First-principles data

Formula  Space group  System  Method  Remark  Result  measured
monoclinic V<sub>5</sub>MgO<sub>12</sub>  C2  under uniaxial strain of +2% in the [100] direction, other dimensions fixed  DFT (PBEsol)  -  magnetic moment 0.17 μB per atom  -
hexagonal vanadium-gallium (V<sub>3</sub>Ga)  P6<sub>3</sub>/mmc  -  r2SCAN+rVV10  doubtful: the average over energy may be far from the value at the Fermi level itself, and can even change the other way  density of states within about 0.2 eV of the Fermi level 1.398 states/eV per atom  -
cubic Ag<sub>3</sub>NO<sub>4</sub>  P-43m  -  AM05  -  density of states within about 0.2 eV of the Fermi level 0.105 states/eV per atom; shear modulus (Hill average) 7.39 GPa; Young's modulus (Hill average) 21.60 GPa; elastic constant C11 118.6 GPa; elastic constant C12 79.91 GPa; elastic constant C44 3.37 GPa  -
monoclinic MoCuSr<sub>3</sub>O<sub>6</sub>  C2/c  -  DFT (PBEsol)  -  largest spin moment on one atom 0.734 μB  -
tetragonal neptunium (Np)  P4/nmm  -  DFT (PBEsol)  -  density of states within about 0.2 eV of the Fermi level 2.075 states/eV per atom; mean Fermi velocity 2.218 10⁵ m/s; shear modulus (Hill average) 98.28 GPa; Young's modulus (Hill average) 254.9 GPa; energy relative to the Pnma structure 87.26 meV/atom; Poisson's ratio (Hill average) 0.297  Np (Pnma): shear modulus = 82.8 GPa (polycrystal, 298 K, ultrasonic pulse overlap), Young's modulus = 200 GPa (polycrystal, 298 K, From ultrasonic longitudinal and shear speeds), Poisson's ratio = 0.22 (polycrystal, 298 K, From ultrasonic longitudinal and shear speeds)
rhombohedral CS<sub>14</sub>  R-3m  external pressure of 3 GPa  HSE06+D3(BJ)  -  calculated smallest direct gap 3.236 eV  -
monoclinic C<sub>7</sub>H<sub>6</sub>Cl<sub>4</sub>N<sub>2</sub>O<sub>2</sub>  Cc  external pressure of 8 GPa  HSE06+D3  doubtful  electron effective mass 2.64 electron masses  -
rutile magnesium difluoride  -  +1% (110) biaxial strain  r2SCAN+D3(BJ)-ATM  -  calculated band gap 7.95 eV  unstrained MgF2 (P42/mnm): optical gap = 11.8 eV (single crystal)
CrTe3Se8  P-3m1  -  rev-vdW-DF2  -  volume 25.2 Å³ per atom  -
ZrS  P4/nmm  -1.5% biaxial strain in the (110) plane  DFT (PBEsol)  -  density of states within about 0.2 eV of the Fermi level 0.633 states/eV per atom; mean Fermi velocity 5.219 10⁵ m/s; energy relative to the unstrained cell 8.925 meV/atom; mean in-plane stress, positive in tension -5.732 GPa  -
trigonal GaY<sub>2</sub>La<sub>3</sub>O<sub>9</sub>  P3m1  -  MACE-MPA-0+D3(BJ) (machine-learned potential)  -  formation energy -3.28 eV per atom  -
tetragonal Al<sub>3</sub>CoRu<sub>4</sub>  P4/mmm  -  MACE-MPA-0 (machine-learned potential)  not the ground state  bulk modulus 214 GPa  -
rhombohedral cadmium metastannate (CdSnO<sub>3</sub>)  R-3c  -  DFT (PBEsol)  -  transverse speed of sound in a polycrystal 3.025 km/s; elastic Debye temperature 436.1 K  CdSnO3 (perovskite structure, Pnma): transverse speed of sound = 3.38 km/s (polycrystal)
orthorhombic iron diboride (FeB<sub>2</sub>)  Pmmn  -  DFT (r2SCAN)  -  density 5.657 g/cm³; mean distance to the nearest neighbour 1.876 Å; lattice constant a 2.767 Å; lattice constant b 4.392 Å; lattice constant c 3.742 Å; mean distance from the Fe site to its 8 nearest neighbours 2.060 Å  -
orthorhombic NiCoB  Aem2  -1.5% (100) biaxial strain  DFT (PBEsol)  -  volume 8.3 Å³ per atom  -
cubic AlRuSr<sub>2</sub>S<sub>6</sub>  Fm-3m  -  DFT (PBEsol)  -  volume 20.3 Å³ per atom  -
monoclinic Sn<sub>3</sub>Pb<sub>2</sub>O<sub>8</sub>  C2/m  in the Ca<sub>2</sub>Sn<sub>3</sub>O<sub>8</sub> lattice  DFT (r2SCAN)  -  mean distance to the nearest neighbour 2.081 Å; mean distance from the Pb site to its 6 nearest neighbours 2.484 Å  -
orthorhombic ordered GeS<sub>0.75</sub>Te<sub>0.25</sub>  Amm2  -  SCAN  doubtful: the gap is so narrow that the bands may be inverted  electron effective mass 0.18 electron masses  -
monoclinic Ga<sub>4</sub>GeSb<sub>2</sub>Te  Cm  -  DFT (PBEsol)  -  formation energy -0.11 eV per atom  -
tetragonal NiCu<sub>2</sub>Ir  I4/mmm  -1.6% (100) biaxial strain  PBEsol+DMFT  -  calculated band gap 0.00 eV  -
triclinic C<sub>17</sub>H<sub>22</sub>O<sub>5</sub>S  P1  -  HSE06+D3(BJ)  -  calculated band gap 4.49 eV  -
monoclinic Sn<sub>2</sub>CdNa<sub>6</sub>  C2/m  -3% (100) biaxial strain  PBEsol+D3  -  density of states within about 0.2 eV of the Fermi level 0.170 states/eV per atom  -
hexagonal Al<sub>5</sub>Co<sub>2</sub>  P6<sub>3</sub>/mmc  -0.8% (11-20) biaxial strain  SevenNet-0 (machine-learned potential)  -  volume 13.8 Å³ per atom  unstrained Al5Co2 (P63/mmc): volume = 13.67 Å³/atom (diffraction)
rutile vanadium(IV) oxide  -  +1.5% [110] uniaxial strain  PBEsol+U  -  density of states within about 0.2 eV of the Fermi level 0.530 states/eV per atom; spin polarisation near the Fermi level 100 %; largest spin moment on one atom 1.200 μB  -